Computed values

[GGA-PBEsol] CsCl-type TiRu: density = 8.725 g/cm³, mean distance to the nearest neighbour = 2.641 Å, lattice constant a = 3.049 Å, mean distance from the Ti site to its 8 nearest neighbours = 2.641 Å; vs measured: a = 3.06 Å
[GGA-PBE] Bi2TiAlO6 (No. 123), P = 3 GPa: volume = 12 Å³/atom